Calculated properties

Calculations on Sr2ZrTiO6 [P21/c] with SevenNet-0 (machine-learned potential) (remark: without LO-TO splitting) yield a top zone-centre optical mode of 773 cm⁻¹. Calculations on tetragonal Cu5WSi4 [#123] with HSE06 (remark: without LO-TO splitting) yield a top zone-centre optical mode of 302 cm⁻¹. With PET-OMat-S (machine-learned potential), we obtain for tetragonal CoNi5Cu4 [#123] (remark: without LO-TO splitting) a top zone-centre optical mode of 283 cm⁻¹. Calculations on tetragonal UNi2Si2 [#129] with MACE-MPA-0 (machine-learned potential) (remark: not the ground state; without LO-TO splitting) yield a top zone-centre optical mode of 346 cm⁻¹. Calculations on rhombohedral Ir3RuSe8 [#148] with SevenNet-0 (machine-learned potential) (remark: without LO-TO splitting) yield a top zone-centre optical mode of 193 cm⁻¹. With r2SCAN, we obtain for Sc2GeO5 [C2/c] (-1% uniaxial strain along [010]) (remark: without LO-TO splitting) a top zone-centre optical mode of 855 cm⁻¹. With LDA, we obtain for CBrN [I4mm] (remark: without LO-TO splitting) a top zone-centre optical mode of 2206 cm⁻¹. Experimentally, CBrN (Pmmn) has a highest zone-centre phonon of 2190 cm⁻¹ (polycrystal, 78 K, Raman). With PET-MAD-S 1.6 (machine-learned potential), we obtain for orthorhombic Hf4IrZn3 [#47] (remark: without LO-TO splitting) a top zone-centre optical mode of 198 cm⁻¹. With MACE-MPA-0 (machine-learned potential), we obtain for cubic Ca2ScBiO6 [#225] (remark: without LO-TO splitting) a top zone-centre optical mode of 788 cm⁻¹. With PBEsol, we obtain for Y5P [R-3m] (remark: without LO-TO splitting) a top zone-centre optical mode of 326 cm⁻¹. With PET-OMAD-S (machine-learned potential), we obtain for K2Mg2SbBi [P4mm] (remark: without LO-TO splitting) a top zone-centre optical mode of 249 cm⁻¹. With PET-OMat-S+D3(BJ) (machine-learned potential), we obtain for C12H6Se6 [C2/c] (at 6 GPa) (remark: without LO-TO splitting) a top zone-centre optical mode of 3191 cm⁻¹.